Calculated properties

SnCs3Cl7 (P4/mbm) by r2SCAN+rVV10 → zz component of the Sn electric-field-gradient tensor in its principal axis system -2.68 ×10²¹ V/m², EFG asymmetry parameter η at the Sn site 0.37
Hf2WO12P2 (Pbcn) by r²SCAN → zz component of the P electric-field-gradient tensor in its principal axis system 0.46 ×10²¹ V/m², EFG asymmetry parameter η at the P site 0.78
Au3LaSr (Cmcm) by r²SCAN → 11 component of the elastic stiffness tensor in Voigt notation 70.7 GPa, 12 component of the elastic stiffness tensor in Voigt notation 31.8 GPa, 13 component of the elastic stiffness tensor in Voigt notation 52.7 GPa, 22 component of the elastic stiffness tensor in Voigt notation 114 GPa, 23 component of the elastic stiffness tensor in Voigt notation 62.9 GPa, 33 component of the elastic stiffness tensor in Voigt notation 93.4 GPa
hexagonal K3Sb by r2SCAN+rVV10 → average volume per atom 42 Å^3/atom [lab value: volume = 42.02 Å³/atom (diffraction)]
CuSrBaGeSi2 (Fmmm) by r²SCAN → average Bader charge of Ba 1.23 e, average Bader charge of Sr 1.38 e, average Bader charge of Cu -0.40 e, average Bader charge of Ge -0.95 e, average Bader charge of Si -0.63 e
KBiW2O8 (C2/c) by r2SCAN shifted to the HSE06 gap with spin–orbit coupling → static index of refraction (electronic only) 2.23, high-frequency relative permittivity 4.98, refractive index n (λ = 589 nm) 2.32, static electronic birefringence 0.078, optical birefringence at 589 nm 0.093, Abbe number 18
Ni10MgY (Pmmm) by r²SCAN → density of states at the Fermi energy 0.79 per eV per atom
Au2PtPd6 (C2/m) by r²SCAN → 11 component of the elastic stiffness tensor in Voigt notation 253 GPa, 12 component of the elastic stiffness tensor in Voigt notation 163 GPa, 13 component of the elastic stiffness tensor in Voigt notation 139 GPa, 22 component of the elastic stiffness tensor in Voigt notation 229 GPa, 23 component of the elastic stiffness tensor in Voigt notation 166 GPa, 33 component of the elastic stiffness tensor in Voigt notation 245 GPa
SnRu2Y2 (C2/c) by r²SCAN → interband part of Im ε(ω) at a photon energy of 3 eV 16, interband part of Im ε(ω) at a photon energy of 5 eV 8.9
UO8I2 (P2_1/c) by r2SCAN shifted to the HSE06 gap with spin–orbit coupling → optical absorption edge at 1 μm⁻¹ (direct transitions only) 3.96 eV, computed energy difference ΔE (absorption onset minus band gap) 0.08 eV, optical absorption edge at 10 μm⁻¹ (direct transitions only) 4.56 eV, direct absorption coefficient at 589 nm 0.00 per μm, ideal solar cell efficiency for a 0.5 μm thick absorber with direct absorption only 0.0 %
AlCu2SrSi (Imm2) by r²SCAN (remark: metallic, and in good metals electrons carry most of the heat) → B/G 1.74, compressional wave velocity 5.35 km/s, sound velocity v_T (shear mode) 3.05 km/s, Debye-averaged speed of sound 3.39 km/s, Debye temperature 384 K, lower limit of lattice thermal conductivity 0.92 W m-1 K-1
YK2Cs3F9 (P-3m1) by HSE06 → computed bandgap 0.0 eV
SnGa2Au2 (P6_3/mmc) by r²SCAN → average Bader volume of Au 24.3 Å^3, average Bader volume of Ga 16.2 Å^3, average Bader volume of Sn 20.8 Å^3
PuPmNa2Te4 (P2/m) by r2SCAN+rVV10 → hole effective mass along the b axis 0.29 m_0, effective mass of holes at 4° to the a-axis 0.72 m_0, hole effective mass at 4° from the normal to the ab plane 3.9 m_0
Ga2ZnSc2 (P4/mbm) by r²SCAN → closest Ga–Ga contact distance 2.53 Å, first-neighbor distance r(Zn–Ga) 2.56 Å, first-neighbor distance r(Sc–Ga) 2.79 Å
V2YB6 (P6/mmm) by r²SCAN → closest B–B contact distance 1.69 Å, first-neighbor distance r(V–B) 2.45 Å, first-neighbor distance r(Y–B) 2.50 Å